Calculated properties

1. Ge₂SiN₄ in Cc: DFT (PBEsol) average volume per atom 11 A^3/atom
2. Sn2Ge2SSe3, sheet, -0.5% biaxial strain in its plane: HSEsol calculated direct gap Eg,dir 1.545 eV
3. ScInGa₂O₆ in R3, +1.5% equibiaxial strain in (0001): PBE0 calculated direct gap Eg,dir 5.062 eV
4. MnP-type NiSi in Pnma, -1.5% biaxial strain in the (001) plane: DFT (PBEsol) average volume per atom 12 A^3/atom [lab value: unstrained NiSi (Pnma): volume 12.09 Å³/atom (diffraction)]
5. Ge₂SSe in Pmn2₁: r2SCAN meta-GGA conduction-band effective mass 0.28 m_0
6. KLiTa₂O₆ in C2: r2SCAN meta-GGA calculated direct gap Eg,dir 4.871 eV
7. V₃SiO₈ in I222: PBE+U cell length a 4.598 Å, length of lattice vector b 4.794 Å, c-axis length 10.29 Å
8. Ge₃Si₃N₈ in P6̄, under an applied pressure of 10 GPa: PET-OMat-S (machine-learned potential) average volume per atom 11 A^3/atom